When LuTaO4 (P2/c) is measured, the volume is 11.92 Å³/atom (diffraction). Calculations on LuTaO4 (lutetium tantalate) (space group P2/c) with r2SCAN yield a volume of 11.9 Å³/atom.
With MACE-MPA-0 (machine-learned potential), we obtain for LaYO3 (space group P3m1) a volume of 15.3 Å³/atom.
Calculations on NbCrN2 (space group P4/mmm) with MACE-MPA-0 (machine-learned potential) yield a volume of 10.0 Å³/atom.
Calculations on K4PtPd (space group R-3m) with PET-OMat-S (machine-learned potential) yield a volume of 39.0 Å³/atom.
Calculations on LiCuIn2Se4 (space group I-4) with PET-OMAD-S (machine-learned potential) yield a volume of 24.8 Å³/atom.
With PBE, we obtain for Mn2PCl (space group R-3m) (at 4.5 GPa) a volume of 16.6 Å³/atom.
Calculations on VNbSe4 (space group Cmmm) (+1% biaxial strain in the (001) plane) with PBEsol yield a volume of 21.4 Å³/atom.
With rigid-ion Morse (force field), we obtain for CoNiO2 (space group R-3m) (+0.75% uniaxial strain along [0001]) (remark: doubtful: it relaxed to a cell whose proportions differ from the given one's by over 8%) a volume of 9.4 Å³/atom.
With PET-OMAD-S (machine-learned potential), we obtain for Ga5P2As2Sb (space group R3m) (biaxial ε_∥ = +3%, (0001) plane) a volume of 23.7 Å³/atom.
Calculations on L10 NiPt (space group P4/mmm) with PET-OMat-S (machine-learned potential) yield a volume of 13.3 Å³/atom.
With r2SCAN, we obtain for Ta2F (space group C2/m) a volume of 15.9 Å³/atom.
Calculations on Li6SbBi (space group R-3m) (biaxial ε_∥ = +1%, (0001) plane) with PBEsol yield a volume of 18.1 Å³/atom.
Calculations on TiSn2GeO8 (space group P-1) with LDA+U yield a volume of 11.0 Å³/atom.
Calculations on Ru5Pt (space group P-6m2) (biaxial ε_∥ = -0.75%, (0001) plane) with PBE yield a volume of 14.0 Å³/atom.
When NbPO5 (P4/n) is measured, the volume is 11.97 Å³/atom (diffraction). With PET-OMat-S (machine-learned potential), we obtain for NbPO5 (niobium oxyphosphate) (space group C2/c) a volume of 13.6 Å³/atom.
Experimentally, unstrained Sn (I41/amd) has a volume of 27.06 Å³/atom (298 K, diffraction). Calculations on Sn (tin) (space group P63/mmc) (biaxial ε_∥ = +1.6%, (11-20) plane) with GFN1-xTB (tight binding) yield a volume of 35.0 Å³/atom.
With PET-MAD-S 1.6 (machine-learned potential), we obtain for MgZn2Te3 (space group Cm) (+1% uniaxial strain along [100]) a volume of 30.3 Å³/atom.
With PBEsol, we obtain for Ga5AlAs6 (space group P3m1) (biaxial ε_∥ = -1.2%, (0001) plane) a volume of 22.3 Å³/atom.
With SevenNet-l3i5 (machine-learned potential), we obtain for ordered InP0.8As0.2 (space group Imm2) (uniaxial strain ∥ [010]: -1.5%) a volume of 26.8 Å³/atom.
Experimentally, unstrained MnSn2 (I4/mcm) has a volume of 20.13 Å³/atom (diffraction). With PET-OMat-S (machine-learned potential), we obtain for MnSn2 (space group I4/mcm) (+0.5% uniaxial strain along [100]) a volume of 19.4 Å³/atom.
With MACE-MPA-0+D3(BJ) (machine-learned potential), we obtain for ordered SnS1.5Se0.5 (space group Cm) (biaxial ε_∥ = +1.5%, (100) plane) a volume of 23.5 Å³/atom.
In the lab, MnPd2Sb (Fm-3m) shows a volume of 16.57 Å³/atom (diffraction). Calculations on Heusler MnPd2Sb (space group Fm-3m) with PBE yield a volume of 16.9 Å³/atom.
Calculations on Mn3Ir (space group P63/mmc) (biaxial ε_∥ = -0.8%, (11-20) plane) with PET-OMAD-S (machine-learned potential) yield a volume of 11.1 Å³/atom.
With PBE, we obtain for Mg2SnSiN4 (space group C2) (biaxial ε_∥ = +3.6%, (001) plane) a volume of 13.0 Å³/atom.